Simulation summary

rhombohedral LaYAl2O6 in R32, Pb(Al) center, 1 in 8 | r2SCAN | total spin moment ms of the cell 1 Bohr magnetons | max. atomic spin moment ms 0.240 Bohr magnetons
tetragonal Al2TaVO8 in I-4 | r2SCAN | crystallographic density Dx 5.993 g/cm³ | mean nearest-neighbour distance 1.788 Å | lattice parameter along the a axis 4.657 Å | cell length c 10.57 Å | Al–neighbour distance averaged over the 8 closest atoms 2.168 Å
1T-TiTe2 in P-3m1, neutral v(Ti) center, 27-atom cell, Te-rich | r2SCAN+D3(BJ) | ΔEf 1.42 eV
C11b WSi2, (110) face, 9.1 Å film | PW91 | WF 4.37 eV; vs expt.: WSi2 (I4/mmm): work function = 4.7 eV (300 K)
zinc-blende AlP | GW (G₀W₀@PBE) | calculated E_gap 2.25 eV; vs expt.: band gap = 2.45 eV (300 K)
tetragonal AgGaS2, neutral v(S) center, 32-atom cell, from the pure elements | PBE (remark: doubtful: it includes the strain energy of another functional's geometry) | ΔEf 1.76 eV
cubic AgSn2 in Fm-3m, (111) face, 15.7 Å film | PET-OMat-S (machine-learned potential) | specific surface energy 0.34 J/m²
monoclinic TaVO5 in P2_1/m | HSE06 | calculated minimum direct band gap 3.186 eV
Sn3Si5Ge8 in Pmm2, V substituting for Si (site 3 of 4), 1 in 10 | LAK (remark: doubtful: it includes the strain energy of another functional's geometry) | ΔE_sub 1.40 eV
monoclinic Cd3Te2Se in Cm | Stillinger-Weber (force field) | atomic volume 31.8 Å³ per atom
CoAl2O4 spinel | LDA | max. atomic spin moment ms 2.437 Bohr magnetons; vs expt.: ordered moment = 2.4 μB (spinel, powder, for Co, 1.6 K, zero-field 59Co NMR with measured hyperfine coupling)
trigonal YPdAl in P31m, Zn(Pd) center (9-fold site), 1 in 9 | PET-OMat-S (machine-learned potential) (remark: doubtful: it relaxed to a cell whose proportions differ from the given one's by over 8%) | ΔE_sub 1.22 eV
AuCuAl4 in I422 | PBEsol | mean density of states in a window of roughly ±0.2 eV centred on EF 0.339 states/eV per atom
tetragonal Ba2FeNbO6 in P4/mmm | r2SCAN+rVV10 (remark: not the ground state) | mean density of states in a window of roughly ±0.4 eV centred on EF 0.135 states/eV per atom | spin polarisation of the electronic states near the Fermi level -51.67 % | max. atomic spin moment ms 3.824 Bohr magnetons
anatase (TiO2) | PBEsol | E_f -3.16 eV/atom; vs expt.: formation enthalpy = -939.7 kJ/mol, or -3.246 eV/atom (anatase, 298 K)
orthorhombic NaCoF4 in Cmmm | PET-OMat-S (machine-learned potential) | lowest zone-centre optic mode frequency (negative when imaginary) 91.01 cm⁻¹